[vdW-DF-C09] SnZn₂AuCa (space group I4mm, No. 107) (remark: doubtful: it relaxed to a cell whose proportions differ from the given one's by over 8%): cell volume per atom = 20.9 Å³/atom
[GGA-PBEsol] WZrO₄ (space group Cmmm, No. 65): cell volume per atom = 12.0 Å³/atom
[PET-OMAD-S (machine-learned potential)] Sn2CSi (space group R3m): cell volume per atom = 19.0 Å³/atom
[HSE] WO₃ (space group Pbcm, No. 57): cell volume per atom = 13.9 Å³/atom [lab value: WO3 (P21/c): volume = 13.22 Å³/atom (diffraction)]